{"compound": "Al2SeS", "space_group": "Pmn2_1", "method": "PBE", "remark": "without LO-TO splitting", "highest zone-center phonon [cm⁻¹]": 457}
{"compound": "rutile-type ZrO2", "space_group": "P4_2/mnm", "method": "r2SCAN", "volume [Å³ per atom]": 13, "observed": "ZrO2 (P21/c): volume 11.74 Å³/atom (diffraction)"}
{"compound": "BaCaZr2O6", "space_group": "Fm-3m", "method": "r2SCAN", "volume [Å³ per atom]": 14}
{"compound": "ZnGeO2", "space_group": "P4/nmm", "method": "LDA", "hole mass (harmonic mean over directions) [m_e]": 0.909}
{"compound": "Hg2Nb2O7", "space_group": "Fd-3m", "system": "-0.5% biaxial strain in the (001) plane", "method": "HSE06+D3(BJ)-ATM", "calculated smallest direct gap [eV]": 2.707}
{"compound": "Ba4SbNbS8", "space_group": "C2/m", "system": "uniaxial [010] strain of -2.4%", "method": "PBE", "lattice constant a [Å]": 16.69, "lattice constant b [Å]": 4.844, "lattice constant c [Å]": 10.09, "density [g/cm³]": 4.363, "mean transverse strain [%]": 0.512}
{"compound": "Sc7GaN8", "space_group": "Cmmm", "method": "PBE", "remark": "doubtful: so small a gap may close between the k-points", "calculated band gap [eV]": 0.1}
{"compound": "GaAl3As3Sb", "space_group": "R3m", "method": "LDA", "lowest optical phonon at the zone centre (negative if imaginary) [cm⁻¹]": 45.42}